Simulation summary

tetragonal Ru1 Ti1 in P4/nmm, #129 by PET-MAD-S 1.6 (machine-learned potential) -> heat of formation -0.4 eV per atom [measured: Ru1 Ti1 (Pm-3m): formation enthalpy -154 kJ/mol, or -0.7981 eV/atom (calorimetry)]
rhombohedral Cd1 Hg1 S1 Se1 in R-3m, #166, 4 + 4 superlattice by PET-OMAD-S (machine-learned potential) -> heat of formation -0.3 eV per atom